Calculated properties

When Mg2Hg2SeTe3 (Pm, monoclinic) is calculated with PBE+D3(BJ), the volume is 31.8 Å³ per atom. When SnGeSeTe (R3m, rhombohedral) is calculated with MACE-MPA-0 (machine-learned potential), the volume is 28.6 Å³ per atom. When a Sb substitutional on Si (Sb_Si) (site 5 of 5) in CSi5 (P-6m2, hexagonal) (1 in 30) is calculated with GFN1-xTB (tight binding) (remark: doubtful: this method may have relaxed the cell to another structure than the given one), the density of states within about 0.4 eV of the Fermi level is 0.184 states/eV per atom. We ran GGA-PBEsol on the (11-20) surface plane of cadmium germanium phosphide (CdGeP2) (R3m, rhombohedral) (8.0 Å film) and found that its surface energy is 0.41 J/m². When a Cu substitutional on Pt (Cu_Pt) in yttrium platinum bismuthide (YPtBi) (F-43m, cubic) (25% Cu) is calculated with WC, the theoretical gap between filled and empty levels is 0.000 eV. When Co3Cu2AgSn2 (Pmm2) is calculated with GGA-PBEsol, the net magnetic moment is 0.38 μB per atom. When a neutral missing Na atom (v_Na) (next to 6 Cl) in Na3Cl2Br (P-6m2, hexagonal) (24-atom cell, from the pure elements) is calculated with r2SCAN meta-GGA (remark: doubtful: it includes the strain energy of another functional's geometry), the formation energy is 4.69 eV. When HfSnO4 (I4_1/amd, tetragonal) is calculated with GGA-PBE, the formation energy is -2.30 eV per atom. When the (11-20) surface plane of PtNiCuAl2 (P3m1, trigonal) (6.1 Å film) is calculated with GGA-PBEsol, the mean distance to the nearest neighbour is 2.431 Å, the distance between the film's outermost nuclei is 4.120 Å and the shortest distance between two atoms is 2.344 Å. When 3R-silver indium oxide is calculated with GGA-PBE, the volume is 15.6 Å³ per atom. Experimentally, it has a volume of 14.63 Å³/atom (diffraction). When the (010) surface plane of oP10-iron tetraboride (7.9 Å film) is calculated with DFT-LDA, the net magnetic moment is 0.03 μB per atom. We ran GGA-PBE on a Cd substitutional on Ag (Cd_Ag) in Ag2Ta2S3Te3 (Amm2, orthorhombic) (1 in 6) and found that its lattice constant a is 8.436 Å, its lattice constant b is 3.587 Å, its lattice constant c is 15.02 Å, its mean distance from the doped site to its 2 nearest neighbours is 2.671 Å and its change in volume per atom is 0.813 %. When the (110) surface plane of rock salt cesium chloride (Fm-3m, cubic) (7.5 Å film) is calculated with WC, the ionization potential is 5.02 eV. Experiment gives CsCl (Pm-3m) an ionisation energy of 7.71 eV (photoelectric threshold). When TlCl (Fm-3m) is calculated with GGA-PBEsol, the volume is 32.1 Å³ per atom. As measured, TlCl (Pm-3m) has a volume of 29.68 Å³/atom (diffraction). We ran optB88-vdW on a neutral missing Zn atom (v_Zn) in Mg2ZnO3 (P2_1/m, monoclinic) (24-atom cell, from the pure elements) (remark: doubtful: it includes the strain energy of another functional's geometry) and found that its formation energy is 5.61 eV. When the (110) surface plane of Heusler Co2MnGa (8.0 Å film) is calculated with r2SCAN meta-GGA (remark: doubtful), the work function is 4.72 eV. When the (001) surface plane of CuZnS4 (P2_1/c, monoclinic) (8.9 Å film) is calculated with GGA-PBE, the density of states within about 0.2 eV of the Fermi level is 0.421 states/eV per atom. When Sr4HfZrTi2O12 (I4/mmm, tetragonal) is calculated with MACE-MPA-0 (machine-learned potential), the highest zone-centre vibration of the computed cell is 845.6 cm⁻¹. When the (11-20) surface of Bi2Te3-type In2Te3 (R-3m) (4.3 Å film) is calculated with PET-OMAD-S (machine-learned potential), the surface energy is 0.20 J/m². When the (11-20) surface plane of ordered Cd0.25Zn0.75O (P3m1, trigonal) (6.6 Å film) is calculated with HSE06@PBE, the theoretical smallest direct gap is 2.655 eV. Measurements on Cd0.25Zn0.75O (alloy, P63mc) find a band gap of 2.46 eV (film, near-band-edge luminescence). We ran GGA-PBEsol on a neutral missing Sn atom (v_Sn) (site 2 of 4) in tin carbide (SnC) (R3m, rhombohedral) (32-atom cell) and found that its density of states within about 0.4 eV of the Fermi level is 0.123 states/eV per atom. We ran PBE+D3(BJ) on an isolated sheet of BiSbSeTe2 (C2/m, monoclinic) (2 layers) and found that its mean electron effective mass is 0.09 electron masses. We ran PET-OMat-S (machine-learned potential) on a neutral Se-on-As antisite (3-fold site) in As2Se3 (C2/m) (30-atom cell, Se-rich) (remark: doubtful: it includes the strain energy of another functional's geometry) and found that its formation energy is 0.86 eV. When HfNb2CN2 (P-3m1, trigonal) is calculated with MACE-MPA-0 (machine-learned potential), the formation energy is -1.14 eV per atom. When the (100) surface plane of R-niobium(V) oxide (C2/m, monoclinic) (6.5 Å film) is calculated with GGA-PBEsol, the ionization potential is 5.91 eV. When Nb2O5 (phase not stated) is measured, the ionisation energy is 7.79 eV. We ran GGA-PBE on the (100) surface plane of ordered InSe0.5S0.5 (Pmn2_1, orthorhombic) (6.1 Å film) and found that its mean distance to the nearest neighbour is 2.502 Å, its distance between the film's outermost nuclei is 4.689 Å and its shortest distance between two atoms is 2.384 Å. When the (100) surface plane of Ni2MnGa (I4/mmm, tetragonal) (5.6 Å film) is calculated with r2SCAN meta-GGA, the theoretical band gap is 0.00 eV. In experiments on bulk Ni2MnGa (phase not stated), the band gap is 0 eV (metallic, no gap). When the (100) surface plane of TeSe (C2, monoclinic) (22.0 Å film) is calculated with GGA-PBEsol, the electron affinity is 4.74 eV. We ran PBE+D3(BJ) on a Bi substitutional on Te (Bi_Te) (next to 3 Zr) in ZrSnTe4 (P-3m1, trigonal) (25% Bi) and found that its density of states within about 0.4 eV of the Fermi level is 0.598 states/eV per atom. When an isolated sheet of InGaSeTe (P3m1, trigonal) (3 layers) is calculated with DFT-LDA, the theoretical band gap is 0.26 eV. We ran GGA-PBEsol on ZrV2CN2 (P3m1, trigonal) and found that its density of states within about 0.2 eV of the Fermi level is 0.610 states/eV per atom. When a film with its surfaces parallel to the (110) planes of lithium aluminide (LiAl) (about 11 Å thick, with Cd for the outermost Li) is calculated with GGA-PBEsol, the work function is 3.87 eV.